Calculated properties

Q: What does DFT-r2SCAN give for Mn3Ge2O10 (C2/m, monoclinic)?
A: The V/N is 12.2 Å³ per atom.

Q: What does r2SCAN+U+rVV10 give for Cu2O (Ima2, orthorhombic)?
A: The V/N is 12.7 Å³ per atom.
Measurements on Cu2O (Pn-3m) find a volume of 12.97 Å³/atom (diffraction).

Task: estimate the DFT-r2SCAN result for Ca7Bi2SiO6 (Ccce).
Answer: V/N 18.6 Å³ per atom

Task: estimate the r2SCAN+rVV10 result for CuInMo3I8 (P-1).
Answer: V/N 32.9 Å³ per atom

Q: What does DFT-r2SCAN give for 6H-BaTcO3 (P63/mmc, hexagonal)?
A: The V/N is 13.6 Å³ per atom.

Q: What does r2SCAN+U give for Cs8Fe8SnSi15O48 (P1, triclinic)?
A: The V/N is 16.8 Å³ per atom.

Task: estimate the r2SCAN+rVV10 result for SnOF2 (Pnma, orthorhombic).
Answer: V/N 13.3 Å³ per atom

Q: What does DFT-r2SCAN give for ThPt5Al (P4/mmm, tetragonal)?
A: The V/N is 17.7 Å³ per atom.

Q: What does r2SCAN+rVV10 give for La23CmCu24Bi32 (I-4)?
A: The V/N is 25.1 Å³ per atom.

Task: estimate the DFT-r2SCAN result for Ni4Al7Se2 (R-3m, rhombohedral).
Answer: V/N 16.5 Å³ per atom

Q: What does DFT-r2SCAN give for CaPdF4 (I4/mcm, tetragonal)?
A: The V/N is 13.4 Å³ per atom.

Q: What does DFT-r2SCAN give for ZnCo2N2 (C2/m, monoclinic)?
A: The V/N is 11.6 Å³ per atom.

Task: estimate the r2SCAN+rVV10 result for GeNb3S6 (R-3c, rhombohedral).
Answer: V/N 19.5 Å³ per atom
When GeNb3S6 (P63/mcm) is measured, the volume is 19.47 Å³/atom (diffraction).

Q: What does DFT-r2SCAN give for GdMgBO4 (Pnma, orthorhombic)?
A: The V/N is 10.0 Å³ per atom.

Q: What does r2SCAN+rVV10 give for LiMg2InO4 (Cmmm)?
A: The V/N is 10.0 Å³ per atom.

Q: What does r2SCAN+rVV10 give for Ag10GaAl5F28 (P4/m, tetragonal)?
A: The V/N is 12.3 Å³ per atom.

Task: estimate the DFT-r2SCAN result for CuAl5O9 (P321, trigonal).
Answer: V/N 8.7 Å³ per atom

Task: estimate the DFT-HSE06 result for TiGeBAsO8 (P31).
Answer: V/N 13.0 Å³ per atom

Task: estimate the HSEsol result for Sn2GeS3 (Pnma, orthorhombic).
Answer: V/N 22.5 Å³ per atom

Task: estimate the r2SCAN+rVV10 result for Li3SbAs2O9 (P-3, trigonal).
Answer: V/N 10.0 Å³ per atom

Q: What does r2SCAN+U give for thortveitite-type Mn2V2O7?
A: The V/N is 12.7 Å³ per atom.
As measured, Mn2V2O7 (C2/m) has a volume of 12.85 Å³/atom (diffraction).

Task: estimate the r2SCAN+rVV10 result for Cd2Al2Te5 (C2, monoclinic).
Answer: V/N 32.8 Å³ per atom

Task: estimate the r2SCAN+rVV10 result for Ba3H2Si2O6 (R-3m, rhombohedral).
Answer: V/N 15.1 Å³ per atom

Q: What does HSEsol give for KLiCu2Si4O12 (C2/m, monoclinic)?
A: The V/N is 11.7 Å³ per atom.

Q: What does DFT-r2SCAN give for AgCdF3 (Pnma, orthorhombic)?
A: The V/N is 14.7 Å³ per atom.

Q: What does DFT-r2SCAN give for CoNiPt2 (P4/mmm, tetragonal)?
A: The V/N is 13.2 Å³ per atom.

Q: What does DFT-r2SCAN give for SrCa3Cu4N4 (P-42m)?
A: The V/N is 15.7 Å³ per atom.

Task: estimate the DFT-r2SCAN result for K6Mo2O9 (Fm-3m, cubic).
Answer: V/N 20.6 Å³ per atom

Task: estimate the r2SCAN+rVV10 result for Y3AsTe3 (I4132, cubic).
Answer: V/N 31.1 Å³ per atom

Q: What does HSE06+D3 give for Li2CO3·H2O (P21/c)?
A: The V/N is 8.3 Å³ per atom.

Q: What does r2SCAN+rVV10 give for Mg4In5 (Cmmm, orthorhombic)?
A: The V/N is 22.8 Å³ per atom.

Q: What does DFT-r2SCAN give for PdZr2S4 (C2/m, monoclinic)?
A: The V/N is 21.1 Å³ per atom.